LDA predicts that tetragonal AlPt$_{8}$ (space group I4/mmm) has a mean atomic volume of 14.6 Å³/atom.

PBEsol predicts that monoclinic NiS$_{4}$W (space group P2/c) has a mean atomic volume of 15.8 Å³/atom.

r2SCAN+rVV10 gives tetragonal Al$_{8}$CoNiRh$_{6}$ (space group I4/mmm) ((001) in-plane biaxial strain of -1.5%) a mean atomic volume of 12.5 Å³/atom.

HSE06 gives orthorhombic Ni$_{2}$Si ((100) in-plane biaxial strain of -0.75%) a mean atomic volume of 10.6 Å³/atom. Experiment gives unstrained Ni2Si (Pnma) a volume of 10.87 Å³/atom (diffraction).

PET-OMat-S (machine-learned potential) gives rutile GeO$_{2}$ (space group P4$_{2}$/mnm) a mean atomic volume of 9.8 Å³/atom. Experiment gives GeO2 (P42/mnm) a volume of 9.21 Å³/atom (diffraction).

r2SCAN+D3(BJ) gives C4H20Cl6Ir2O6 (space group P-1) (-1.6% biaxial strain in the (001) plane) a mean atomic volume of 10.8 Å³/atom.

r2SCAN gives Li5PTe (space group P4/mmm) a mean atomic volume of 17.3 Å³/atom.

MACE-MPA-0 (machine-learned potential) predicts that monoclinic CrNb$_{4}$ (space group C2/m) has a mean atomic volume of 16.9 Å³/atom.

PBEsol gives rhombohedral HfO$_{10}$VZr$_{3}$ (space group R3m) a mean atomic volume of 10.3 Å³/atom.

PBEsol gives MnNi5Al (space group P4/mmm) (remark: not the ground state) a mean atomic volume of 11.8 Å³/atom.

r2SCAN gives orthorhombic BiSbSc$_{8}$Te$_{6}$ (space group Fmm2) (uniaxial [010] strain of +2%) a mean atomic volume of 26.2 Å³/atom.

PBEsol predicts that cubic Co$_{4}$IrTi (space group F-43m) (uniaxial [001] strain of +2.4%) has a mean atomic volume of 11.8 Å³/atom.

r2SCAN predicts that SmAg2Ge2 (space group I4/mmm) has a mean atomic volume of 20.6 Å³/atom.

HSE06+D3 gives hexagonal CHF$_{3}$ (space group P6$_{3}$) (P = 3 GPa) a mean atomic volume of 10.0 Å³/atom.

PET-OMAD-S (machine-learned potential) gives Na2O (space group Pnma) a mean atomic volume of 13.3 Å³/atom. Experimentally, Na2O (Fm-3m) has a volume of 14.25 Å³/atom (diffraction).

HSE06 gives tetragonal Br$_{4}$Cl$_{2}$In$_{2}$Pd (space group I4/mmm) (uniaxial [001] strain of -1.5%) a mean atomic volume of 29.7 Å³/atom.

r2SCAN gives Ba3IrO6 (space group C2/m) (+2.4% biaxial strain in the (010) plane) a mean atomic volume of 17.3 Å³/atom.

PET-MAD-S 1.6 (machine-learned potential) predicts that tetragonal Cl$_{4}$KTl (space group I4$_{1}$/a) ((100) in-plane biaxial strain of +1.5%) has a mean atomic volume of 31.2 Å³/atom. Experimentally, unstrained Cl4KTl (I41/a) has a volume of 30.33 Å³/atom (diffraction).

r2SCAN predicts that tetragonal Na$_{4}$O$_{5}$U (space group I4/m) has a mean atomic volume of 13.0 Å³/atom.

PET-MAD-S 1.6 (machine-learned potential) gives BaNiPb2 (space group Cmcm) (-1% uniaxial strain along [100]) a mean atomic volume of 28.2 Å³/atom.

PBEsol gives tetragonal Nb$_{2}$Ru$_{3}$ (space group I4/mmm) a mean atomic volume of 15.3 Å³/atom.

PBEsol predicts that UFeAs2 (space group P4/nmm, #129) (ε_[100] = +1%, uniaxial) has a mean atomic volume of 16.6 Å³/atom.

r2SCAN predicts that rhombohedral Pd$_{6}$Se (space group R-3m) (uniaxial [1-100] strain of +2%) has a mean atomic volume of 15.4 Å³/atom.

PBEsol gives hexagonal Hg$_{2}$U (space group P6/mmm) a mean atomic volume of 21.9 Å³/atom. In the lab, it shows a volume of 23.00 Å³/atom (diffraction).